Ba4RuCrO8 (P4/mmm) was studied in PBE+U, where its formation enthalpy equals -2.60 eV atom⁻¹. 1T-HfSe$_{2}$ (P$\bar{3}$m1) was studied in PBE+D3(BJ), where its calculated E$_{g}$ (direct) equals 1.378 eV. In the lab, it shows a smallest direct gap of 2.02 eV (1T, reflectivity). Within DFT-LDA, NbW$_{3}$CN$_{3}$ (P3m1) (remark: doubtful: it includes the strain energy of another functional's geometry) is found to have a formation enthalpy of -0.66 eV atom⁻¹. NiCd2Al (Pm) was studied in GGA-PBEsol, where its electronic DOS in a window of about ±0.2 eV centered on the Fermi energy equals 0.418 states/eV per atom. Hf$_{4}$CN$_{3}$ (I4/mmm) was studied in r²SCAN, where its mean atomic volume equals 11.7 Å³ per atom. Within MACE-MPA-0 (machine-learned potential), Nb$_{2}$O$_{4}$Se (C2/m) (under 6 GPa) is found to have a mean atomic volume of 20.7 Å³ per atom. Within DFT-LDA, ordered Ge$_{0.25}$Si$_{0.75}$O$_{2}$ (C2) is found to have a calculated band gap E$_{g}$ of 4.67 eV. ThRh$_{2}$ (P6$_{3}$/mmc) (under 4.5 GPa) was studied in r²SCAN+SOC, where its electronic DOS in a window of about ±0.2 eV centered on the Fermi energy equals 0.240 states/eV per atom. Within PET-MAD-S 1.6 (machine-learned potential), CuGaTe$_{2}$ (P4/mmm) is found to have a Hill-averaged shear modulus G$_{H}$ of 28.07 GPa, a VRH Young's modulus of 73.00 GPa, a ΔE (vs. I$\bar{4}$2d phase) of 283.7 meV per atom, a Hill-averaged Poisson ratio of 0.300, an isotropic aggregate V$_{P}$ of 3.726 km s⁻¹ and a transverse acoustic velocity v$_{T}$ in polycrystalline form of 1.991 km s⁻¹. In experiments on CuGaTe2 (I-42d), the longitudinal speed of sound is 3.817 km/s and the transverse speed of sound is 2.115 km/s (polycrystal, ultrasonic pulse-echo). In experiments on CuGaTe2 (chalcopyrite, I-42d), the Young's modulus is 60.4 GPa (ultrasound). Within SevenNet-0 (machine-learned potential), MoTiB2 (I41md) (remark: without LO-TO splitting) is found to have a highest phonon wavenumber at q = 0 (without LO–TO splitting) of 698 cm-1. Within DFT-LDA, BAlAsSb (R3m) (remark: without LO-TO splitting) is found to have a highest phonon wavenumber at q = 0 (without LO–TO splitting) of 562 cm-1. CuAlCr$_{2}$Se$_{6}$ (R3) was studied in LAK (remark: doubtful: it includes the strain energy of another functional's geometry), where its formation enthalpy equals -0.50 eV atom⁻¹. Within DFT-LDA, Pb2ZrTiO6 (P4/mmm) (at 5 GPa) is found to have a mean atomic volume of 12.5 Å³ per atom. Within MACE-MPA-0 (machine-learned potential), TiRh$_{2}$Al (P4/mmm) (remark: without LO-TO splitting) is found to have a highest phonon wavenumber at q = 0 (without LO–TO splitting) of 289 cm-1. PbSiO$_{4}$ (Cmmm) was studied in GGA-PBEsol, where its mean atomic volume equals 10.8 Å³ per atom. Within r²SCAN, ZrTi$_{5}$ (P$\bar{6}$m2) (under 5 GPa) is found to have a mean atomic volume of 17.6 Å³ per atom.